First-principles data

β1-K2ThF6 by LAK => atomic volume 15.7 Å³/atom
cubic K2Te in Fm-3m by PET-MAD-S 1.6 (machine-learned potential) => atomic volume 45.2 Å³/atom; vs experiment: volume 45.15 Å³/atom (diffraction)
WAlN2 in Pmm2 by LDA => atomic volume 9.4 Å³/atom
Ba2FeNbO6 in P4/mmm, -1% biaxial strain in the (001) plane by PET-OMat-S (machine-learned potential) => atomic volume 13.8 Å³/atom
hexagonal VPbS2 in P6_3/mmc, under biaxial strain of -2% in the (11-20) plane by rev-vdW-DF2 => atomic volume 19.9 Å³/atom
PtPd3SiGe3 in Pm, -2% biaxial strain in the (001) plane by GGA-PBE => atomic volume 16.0 Å³/atom
cubic ordered Sn0.125Si0.375Ge0.5 in P-43m, under biaxial strain of +2% in the (001) plane by MACE-MPA-0 (machine-learned potential) => atomic volume 23.7 Å³/atom
orthorhombic ordered Sn0.3Ge0.3Si0.4 in Imm2, ε_[010] = +1.5%, uniaxial by GGA-PBE => atomic volume 25.9 Å³/atom
10H-SiC in P3m1, ε_[1-100] = +2%, uniaxial by PET-OMAD-S (machine-learned potential) => atomic volume 10.5 Å³/atom; vs experiment: unstrained SiC (P3m1): volume 10.34 Å³/atom (diffraction)
orthorhombic K2S3 in Cmc2_1 by GGA-PBE => atomic volume 28.5 Å³/atom; vs experiment: volume 27.08 Å³/atom (diffraction)
tetradymite-type Sb2SeTe2 in R-3m, +2.25% uniaxial strain along [11-20] by SevenNet-0+D3(BJ) (machine-learned potential) => atomic volume 30.0 Å³/atom; vs experiment: unstrained Sb2SeTe2 (R-3m): volume 30.32 Å³/atom (302 K, diffraction)
Ta2NbCN2 in Pm, +2.25% uniaxial strain along [010] by r²SCAN => atomic volume 11.9 Å³/atom